First-principles data

Calculations on tetragonal HfMoWO9 [P4mm] with PET-OMat-S (machine-learned potential) yield a mean atomic volume of 15 Å³/atom.

Calculations on the neutral V_In defect (next to 1 As and 3 Sb) in rhombohedral In3Al4AsSb6 [R3m] (42-atom host supercell) with HSE06 hybrid DFT yield a calculated E_gap (HOMO-LUMO) of 0.000 eV.

With HSE06 hybrid DFT, we obtain for monoclinic In5AlAs3Sb3 [Pm] a calculated largest gap near E_F of 0.343 eV and a calculated E_gap (HOMO-LUMO) of 0.343 eV.

Calculations on Nb3Mo3AgAl [R3] with r2SCAN meta-GGA yield a lattice constant a of 7.217 angstrom and a lattice parameter c of 8.792 angstrom.

With WC, we obtain for hexagonal Sr3InO [P63/mmc] an electronic DOS in a window of about ±0.2 eV centered on the Fermi energy of 0.775 states/eV per atom.

Calculations on the Co_Zn defect (site 1 of 2) in orthorhombic Zn3V2O8 [Cmce] (on 1 of 6 sublattice sites) with DFT (PBEsol) yield a total spin magnetic moment of the cell of 3 μ_B and a maximum site-projected spin moment of 2.447 μ_B.

With DFT (PBEsol), we obtain for the neutral W_Ni defect (next to 4 Mo and 8 W) in tetragonal W3Mo3Ni2 [P4mm] (32-atom host supercell) an electronic DOS in a window of about ±0.4 eV centered on the Fermi energy of 0.851 states/eV per atom.

With DFT (PBEsol), we obtain for a 2D sheet of Hf3S4Se2 an IP of 5.9 eV.

With r2SCAN+rVV10, we obtain for CoPt4Cu5 [P-1] a mean atomic volume of 13 Å³/atom.

Calculations on tetragonal YTi2S4I [P4/mmm] with DFT (PBEsol) yield a compression modulus of 64 GPa.

With r2SCAN meta-GGA, we obtain for the neutral Mn_Co defect in tetragonal CrMn2Co [P4/mmm] (32-atom host supercell) (remark: doubtful) a greatest distance moved by any host atom of 0.087 angstrom.

With MACE-MPA-0 (machine-learned potential), we obtain for the Ti_Ga defect in tetragonal MnGaGe [P4/nmm] (on 1 of 8 sublattice sites) a ΔE_sub of -0.4 eV.

Calculations on the Ba_Ca defect in rhombohedral Ca2Rh3Pt [R-3m] (on 1 of 8 sublattice sites) with HSE06 hybrid DFT yield a ΔE_sub of 1.0 eV.

Calculations on the Cd_Cu defect in orthorhombic Cu2O3 [Fdd2] (on 1 of 12 sublattice sites) with MACE-MPA-0 (machine-learned potential) yield a ΔE_sub of -0.2 eV.

Calculations on the H_O defect (4-fold site) in A-type Gd2O3 (on 1 of 18 sublattice sites) with DFT (PBEsol) yield a lattice constant a of 3.699 angstrom, a lattice parameter c of 5.844 angstrom, an average of the 4 shortest interatomic distances from the doping site of 2.307 angstrom and a per-atom volume change ΔV/V_0 of -0.015 %.

Calculations on a 2D sheet of monoclinic ZrVTe4 [P2/m] (2-layer slab) with PBEsol+DMFT yield a maximum long-time d-shell magnetic moment in the paramagnetic phase of 1.584 μ_B, a maximum short-time (τ = 0) d-shell moment of 2.328 μ_B and a quasiparticle mass enhancement of 2.506.

With DFT (PBEsol), we obtain for a (0001) film of AuCu2Sn4 (about 9 Å thick (on the ordered crystal's own axes), with Pb for the outermost Sn) an average nearest-neighbor distance of 2.674 angstrom, a thickness between the outermost atoms of 7.498 angstrom and a minimum distance d_min from a substitution site to any atom in the rest of the slab of 2.770 angstrom.

Calculations on the Bi_Te defect in hexagonal NbMoSe2Te2 [P-6m2] (on 1 of 8 sublattice sites) with r2SCAN+rVV10 (remark: doubtful: the cells may differ in a second way, such as a distortion that only some of them made, so their differences needn't come from the stated change) yield an electronic DOS in a window of about ±0.4 eV centered on the Fermi energy of 0.558 states/eV per atom.

Calculations on the Li_Mg defect (site 2 of 2) in rhombohedral Mg2Zn5S7 [R3m] (on 1 of 6 sublattice sites) with r2SCAN meta-GGA yield a ΔE_sub of 2.2 eV.

Calculations on a 2D sheet of trigonal La2PbI2 [P-3m1] (1-layer-thick film) with r2SCAN+D3(BJ) yield an electron band mass of 0.30 m0.

With r2SCAN+D3(BJ)-ATM, we obtain for the (110) surface of Y3Cu2Al [P4/mmm] (9.7 Å film) a workfunction of 3.4 eV.

Calculations on the (110) surface of HfZrSi2 [P4/mmm] (5.3 Å film) with DFT (PBEsol) yield a workfunction of 4.6 eV.

Calculations on the neutral V_F defect in rhombohedral BaPbF6 [R-3m] (24-atom simulation cell, with respect to the elemental phases) with PBEsol+D3 (remark: doubtful: it includes the strain energy of another functional's geometry) yield a defect formation enthalpy ΔH_f of 2.7 eV.

With HSE06 hybrid DFT, we obtain for the Y_La defect in trigonal La3Pd2CuAl3 [P31m] (on 1 of 9 sublattice sites) (remark: doubtful: it includes the strain energy of another functional's geometry) a ΔE_sub of -0.2 eV.

With optB86b-vdW, we obtain for orthorhombic TiCoAl [Cmcm] (remark: doubtful: it includes the strain energy of another functional's geometry) a ΔH_f of -0.5 eV atom⁻¹.

With OFR2, we obtain for a (010)-cut slab of Ga2PAs (~14 Å thick ({11-20} of the parent hexagonal lattice)) an IP of 4.9 eV.

Calculations on the neutral V_Li defect (9-fold site) in trigonal Li14P2N6O3 [P-3] (25-atom host supercell) with DFT (PBEsol) yield a total spin magnetic moment of the cell of 1 μ_B and a maximum site-projected spin moment of 0.141 μ_B.

Calculations on the (010) surface of Ba6PtS5 [C2/m] (20.1 Å film) with SCAN+rVV10 yield an electron affinity of 2.1 eV.

Calculations on trigonal Sc2HfIr2 [P-3m1] with DFT (PBEsol) (remark: without LO-TO splitting) yield a highest phonon wavenumber at q = 0 (without LO–TO splitting) of 258 cm^-1.

Calculations on the neutral Li_i defect in orthorhombic BaAl2S2Se2 [Cccm] (42-atom host supercell) with DFT (PBEsol) (remark: doubtful: the moment doesn't fit the electron count, so bands are partly filled on this k-mesh) yield a total spin magnetic moment of the cell of 0.516 μ_B and a maximum site-projected spin moment of 0.048 μ_B.

With DFT (PBEsol), we obtain for hexagonal Eu2Ag2PAs [P-6m2] a lattice constant a of 4.391 angstrom and a lattice parameter c of 7.744 angstrom.

In experiments on Ba3W2O9 (R-3c), the volume is 14.80 Å³/atom (diffraction). Calculations on rhombohedral Ba3W2O9 [R-3c] with DFT (PBEsol) yield a mean atomic volume of 15 Å³/atom.